C3 N1 Nb4 (P-6m2) by PET-OMat-S (machine-learned potential) => volume 11.6 Å³/atom
Ta (Fm-3m) by PBEsol => volume 18.1 Å³/atom; vs experimental value: Ta (P-421m): volume 18.34 Å³/atom (diffraction)
Ge1 Sn1 Te2 (Cm) by PBEsol => volume 28.4 Å³/atom
Cd2 Te3 Zn1 (P3m1) by PET-OMat-S (machine-learned potential) => volume 34.1 Å³/atom
Cd4SeTe3 (Cm), +2.4% biaxial strain in the (100) plane by PBE => volume 35.3 Å³/atom
Al1 As1 B1 N1 (P-6m2) by PBE+D3 => volume 15.8 Å³/atom
TiC (titanium(IV) carbide) (P-6m2) by PET-OMat-S (machine-learned potential) => volume 10.8 Å³/atom; vs experimental value: TiC (Fm-3m): volume 10.13 Å³/atom (diffraction)
Ag1 As2 (I4/mcm) by PBE => volume 20.0 Å³/atom